Computed values

Compound; Symmetry; Case; Theory; Remark; Result; expt.
CuKH3; I4/mmm, #139; -; vdW-DF2; -; calculated minimum direct band gap 1.233 eV; -
Ga6PAs5; C2, #5; +1% uniaxial deformation along [100]; GLLB-SC; -; effective mass of electrons 0.05 m_0; -
Ir3TaO8; R-3, #148; -; r²SCAN; -; E_form -1.4 eV atom⁻¹; -
Sc6O6SeS2; P-31m, #162; -; MACE-MPA-0 (machine-learned potential); without LO-TO splitting; top zone-centre optical mode 471 cm⁻¹; -
Cs2NaYbCl6; Fm-3m; -2.4% biaxial strain in the (001) plane; PET-OMat-S (machine-learned potential); -; "total energy per atom referenced to zero strain 4.922 meV/atom; average in-plane stress (tensile positive) -1.100 GPa"; -
ordered Mg0.25Cd0.5Hg0.25Te; P3m1, #156; P3m1-type order, 40% pairs of dissimilar atoms; HSE06; -; V/N 35 Å3/atom; -
Zr3CoPd2Ge3; Amm2; -; r²SCAN; -; E_form -0.8 eV atom⁻¹; -
FeSi2 (iron disilicide); Fm-3m, #225; -; MACE-MPA-0 (machine-learned potential); -; V/N 13 Å3/atom; FeSi2 (P4/mmm): volume 12.47 Å³/atom (diffraction)